First-principles data

compound, space group, system, functional, result, measured
Rh2AlS4, "C2/m, No. 12", -, r²SCAN+rVV10, ρ_calc 5.26 g/cm³; energy relative to competing phases 129 meV per atom; cohesive energy Ec 4.68 eV/atom; electronic DOS g(EF) 0.30 per eV per atom, -
Ca8Ga12O27, "R3m, No. 160", -, HSE06, magnetic moment per atom 0.0 Bohr magnetons per atom, -
ReMoSi4(111) slab, "P4/mmm, No. 123", -, r²SCAN, surface formation energy 1.6 J/m², -
MoZr17O18, "P-62m, No. 189", -, r²SCAN, volume per atom 13 Å^3/atom, -
Sc3Ta3Os8Sn2, Pm-3m, (110) surface, r²SCAN+rVV10, surface formation energy 2.8 J/m², -
Mn2GeO6, P-31m, -, r²SCAN, bulk modulus B 257 GPa, -
Ga2NiCa, "Cmcm, No. 63", -, r²SCAN, volume per atom 18 Å^3/atom, "volume = 18.29 Å³/atom (293 K, diffraction)"
κ-Ga2O3, -, -, "derived from HSE06, and from the study of doping limits (r²SCAN, against HSE06's band edges)", Fermi energy range ΔEF between the two doping limits 3.14 eV, -
Pd2K, "Cmcm, No. 63", point defect H_i, r²SCAN, H binding energy (one added atom) 0.40 eV; partial atomic volume of a single added H atom 6.0 Å³; change in total magnetization of the cell upon insertion of one H atom 0.00 μB, -
Fe12GeSi8Te3, "P4mm, No. 99", -, r²SCAN, bulk modulus B 50 GPa, -
CuLuI4, "Pc, No. 7", -, HSE06, volume per atom 42 Å^3/atom, -
SnCaS2, "P21/m, No. 11", -, HSE06+D3, formation energy per atom -1.5 eV/atom, -